DFT results

Formula & Symmetry & Case & Theory & Remark & Result & experimental value \\
\hline
AlInGaB$_{3}$N$_{3}$P$_{3}$ & P3 & - & PET-OMat-S+D3(BJ) (machine-learned potential) & - & volume 12.2 Å³/atom & - \\
fluorite CdF$_{2}$(110) surface & Fm$\bar{3}$m & film thickness 15.2 Å & r2SCAN+D3(BJ) & - & computed E$_{g}$ 3.60 eV & bulk CdF2 (cubic fluorite, Fm-3m): band gap 8.0 eV \\
ordered Ba$_{0.5}$Sr$_{0.5}$F$_{2}$(11$\bar{2}$0) surface & R$\bar{3}$m & film thickness 4.3 Å & PBE & - & ionization potential (IP) 6.88 eV & - \\
Ga$_{3}$NAs$_{2}$(11$\bar{2}$0) surface & P3m1 & film thickness 5.6 Å & PBE & doubtful: it includes the strain energy of another functional's geometry & surface formation energy 0.31 J m-2 & - \\
cubic CaTiO3 & Pm-3m & - & PBE & - & volume 11.7 Å³/atom & CaTiO3 (Pnma): volume 11.18 Å³/atom (diffraction) \\
Ti3IrSi4 & Pmc21 & - & r2SCAN & - & electronic density of states near the Fermi level (within about 0.4 eV) 0.520 states/eV per atom & - \\
ordered Hf$_{0.25}$Zr$_{0.5}$Ti$_{0.25}$N & Pmm2 & Vac$_\text{N}^{0}$ (site 1 of 4), calculated in a cell of 32 atoms & r2SCAN & - & electronic density of states near the Fermi level (within about 0.4 eV) 0.375 states/eV per atom & - \\
Mg2STe & P3m1 & - & HSE06 & - & computed max. energy gap near E$_{F}$ 2.431 eV; computed energy of the lowest unoccupied state relative to the highest occupied state 2.431 eV & - \\
PtCuO$_{2}$(110) surface & Pmna & film thickness 9.9 Å & PBEsol & - & mean NN distance 1.934 angstrom; slab thickness between the outermost nuclei 8.136 angstrom; smallest interatomic separation 1.847 angstrom & - \\
MnFe & P4/mmm & (110) surface, 8.6 Å film & SevenNet-0 (machine-learned potential) & - & surface formation energy 1.64 J m-2 & - \\
TiCr$_{2}$Si$_{6}$(001) surface & C222 & film thickness 6.3 Å & PBE & doubtful & surface formation energy 1.94 J m-2 & - \\
IrRhZnGe(110) surface & F$\bar{4}$3m & film thickness 4.3 Å & PBE & - & mean NN distance 2.584 angstrom; slab thickness between the outermost nuclei 2.619 angstrom; smallest interatomic separation 2.542 angstrom & - \\
HfSn$_{3}$O$_{8}$(010) surface & Cmmm & film thickness 3.4 Å & PBE & - & surface formation energy 1.68 J m-2 & - \\
Ni4SiGeO8 & F-43m & - & PBEsol & - & Voigt–Reuss–Hill shear modulus 79.60 GPa; Hill Young's modulus E$_{H}$ 212.4 GPa; highest Gamma-point phonon wavenumber of the calculated cell 765.8 1/cm; ν$_{H}$ 0.334; v$_{L}$ (polycrystal) 7.451 km/s; transverse elastic wave velocity in the polycrystal 3.716 km/s & - \\
Rb$_{3}$AgAu$_{2}$C$_{6}$N$_{6}$ & P$\bar{1}$ & - & revPBE & - & E$_{f}$ -0.16 eV/atom & - \\
SrHfSb$_{2}$ & R$\bar{3}$m & Vac$_\text{Hf}^{0}$, relative to the pure elements, supercell of 28 atoms & MACE-MPA-0 (machine-learned potential) & - & formation energy 2.84 eV & - \\
ordered Al$_{0.5}$Ga$_{0.5}$Sb & P$\bar{4}$m2 & - & PBE & - & volume 30.3 Å³/atom & - \\
4H-SnS$_{2}$ & - & freestanding sheet, layer count 2 & HSEsol & - & computed E$_{g}$ (direct) 2.430 eV & bulk SnS2 (CdI2 type (C6), P-3m1): smallest direct gap 2.88 eV (direct transition, optical absorption) \\
orthorhombic Sr$_{2}$Si(010) surface & Pnma & film thickness 5.2 Å & PBEsol & - & WF 2.22 eV & - \\
ZrTiS4 & P-3m1 & neutral Zr-on-Ti antisite, 24-atom cell, from the pure elements & PBE+D3(BJ) & - & formation energy -0.84 eV & - \\
CoPdNi$_{2}$ & C2/m & - & PBE & - & cell parameter a 8.483 angstrom; b lattice parameter 2.602 angstrom; c-axis length 4.484 angstrom; crystallographic density D$_{x}$ 9.649 g/cc; mean NN distance 2.515 angstrom; angle β between the conventional lattice vectors a and c 100.5 degrees & - \\
SnPtS$_{2}$Se$_{2}$ & P3m1 & Bi$_\text{Se}$ (site 1 of 2), 1/8 substitution & rev-vdW-DF2 & - & cell parameter a 3.680 angstrom; c-axis length 11.67 angstrom; average of the 3 shortest interatomic distances from the doping site 3.070 angstrom; atomic volume change ΔΩ/Ω$_{0}$ 1.615 % & - \\
Ga2NP & R3m & S substituting for P, 1 in 7 & PBE & doubtful: it includes the strain energy of another functional's geometry & ΔE$_{sub}$ -0.65 eV & - \\
Ga$_{3}$Al$_{3}$AsP$_{2}$Sb$_{3}$ & P31m & - & PET-MAD-S 1.6+D3(BJ) (machine-learned potential) & - & volume 24.6 Å³/atom & - \\